First-principles data

| formula | space group | system | theory | remark | atomic volume [Å^3/atom] | expt. |
|---|---|---|---|---|---|---|
| orthorhombic V-Mo-Ti-Cr compound V$_{6}$Mo$_{3}$TiCr$_{2}$ | Immm | - | PET-OMat-S (machine-learned potential) | - | 13.9 | - |
| orthorhombic In$_{3}$PAsBi | Imm2 | - | PET-MAD-S 1.6 (machine-learned potential) | - | 30.4 | - |
| triclinic BaCu$_{2}$GeS$_{3}$Se | P1 | - | r²SCAN+D3(BJ) | - | 22.5 | - |
| rhombohedral Pb$_{2}$MgSnTe$_{4}$ (lead magnesium tin telluride) | R3m | - | HSE06 | - | 31.9 | - |
| tetragonal V-Co-Ag compound V$_{4}$CoAg | P4/mmm | - | SevenNet-l3i5 (machine-learned potential) | - | 13.5 | - |
| orthorhombic Ag-In compound Ag$_{2}$In | Cmcm | under biaxial strain of +0.75% in the (001) plane | HISS | - | 19.3 | - |
| orthorhombic Cu$_{2}$SnS$_{3}$ (copper tin sulfide) | Imm2 | external pressure of 6 GPa | r²SCAN+SOC | - | 18.7 | Cu2SnS3 (Cc) at ambient pressure: volume = 20.11 Å³/atom (diffraction) |
| hexagonal TiNi$_{2}$Si (titanium nickel silicide) | P6$_{3}$/mmc | - | PBEsol | - | 12.2 | - |
| orthorhombic Ba$_{2}$Br$_{5}$ (barium bromide) | Ibam | - | optB88-vdW | - | 33.6 | - |
| monoclinic Ga$_{2}$AlSbAs$_{2}$ | Cm | - | r2SCAN | - | 24.8 | - |
| triclinic Ba2LaRuO6 | P-1, triclinic | +1% isotropic strain within the (100) plane | r2SCAN | not the ground state | 15.8 | unstrained Ba2LaRuO6 (P-1): volume = 15.59 Å³/atom (diffraction) |
| monoclinic SrScCuTe$_{3}$ (strontium scandium copper telluride) | P2$_{1}$/m | - | PET-OMat-S (machine-learned potential) | - | 29.3 | - |